Simulation summary

* Re3Pt12Ni in P4/mmm: PBEsol net moment 0.05 μB per atom
* InGaCrAlO6 in R3, uud spin arrangement: r2SCAN net moment 0.10 μB per atom
* CrSCl in P3m1, at 4 GPa: SCAN0 net moment 1.00 μB per atom
* MnMo7 in P4/mmm, (100) biaxial strain, ε = -0.8%: r2SCAN net moment 0.26 μB per atom
* CsMnVF6 in P312: rev-vdW-DF2+U net moment 0.78 μB per atom
* Fe2TeS6 in P4_2/mnm, under 15 GPa pressure: PBEsol net moment 0.26 μB per atom
* FeAl5 in P-62m: HSEsol net moment 0.29 μB per atom
* PdCo4 in I4/m: PBEsol net moment 1.40 μB per atom
* CrHfF6 in I4/mmm, AFM, alternating (001) planes: HSEsol net moment 0.00 μB per atom
* Be5Fe in F-43m, ferromagnetic: mTASK net moment 0.36 μB per atom
* BaMn2In2 in I4/mmm: HSEsol net moment 0.00 μB per atom
* FeSCl7 in P1: HSE06+D3(BJ) net moment 0.56 μB per atom
* SnVMoS6 in P3m1, under 4 GPa pressure: WC net moment 0.11 μB per atom
* tetragonal bismuth iron oxide: PBEsol+U net moment 0.00 μB per atom [measured: BiFeO3 (perovskite): saturation moment per atom = 0.01 μB (in a saturating field, 5 K, weak ferromagnetism of canted antiferromagnet, epitaxial film, SQUID magnetometry)]
* B2 ErZn, fixed YZn cell: PBEsol net moment 1.19 μB per atom
* PdCrTe4 in P2/m: HLE17 net moment 0.46 μB per atom
* NiZr4N5 in I4/m: r2SCAN+rVV10 net moment 0.16 μB per atom
* Np3Se4 in I-43d, ε_[001] = +1.2%, uniaxial: LDA net moment 1.85 μB per atom
* Pd4PtNi5 in C2/m, fixed Fe4PtNi5 cell: BEEF-vdW net moment 0.49 μB per atom
* MnTiCl6 in R-3, shear strain of +2.25% between the [11-20] and [0001] directions: PBEsol net moment 0.62 μB per atom
* FeCu2Zn in P4/mmm: PBEsol (remark: doubtful: a reported test of magnetic order or of stability may not show what is said of it) net moment 0.63 μB per atom
* Zr2CrWTa4C8 in P-1: HSE06 net moment 0.14 μB per atom
* spinel CuCr2Se4, ε_[111] = -1.5%, uniaxial: PBEsol net moment 0.73 μB per atom [measured: unstrained CuCr2Se4 (spinel, Fd-3m): saturation moment per atom = 0.706 μB (4 K)]
* tetracobalt nitride in Pm-3m, (001) biaxial strain, ε = +2.25%: AM05 net moment 1.24 μB per atom
* Ti3Cu4 in I4/mmm, (001) biaxial strain, ε = -2.4%: OFR2 net moment 0.07 μB per atom
* Fe3Al in Fm-3m, -2.4% uniaxial strain along [111]: PBEsol net moment 1.42 μB per atom [measured: unstrained Fe3Al (Fm-3m): saturation moment per atom = 1.3 μB]
* CaVS3 in Pnma: HSE06 net moment 0.20 μB per atom
* NaCrSe2 in P-3m1: LDA net moment 0.75 μB per atom [measured: NaCrSe2 (R-3m): saturation moment per atom = 0.75 μB (single crystal, in a saturating field, 2 K, SQUID magnetometry)]
* Zn2Fe3Ge in R-3m, fixed Mg2Fe3Ge cell: PBEsol net moment 1.02 μB per atom
* Cs2NpCl6 in Fm-3m: MS-PBEl net moment 0.33 μB per atom
* Mn4CdGaC2 in P-6m2, fixed Mn4ZnGaC2 cell: SCAN net moment 1.22 μB per atom
* VSnNbS6 in R3: rev-vdW-DF2 net moment 0.08 μB per atom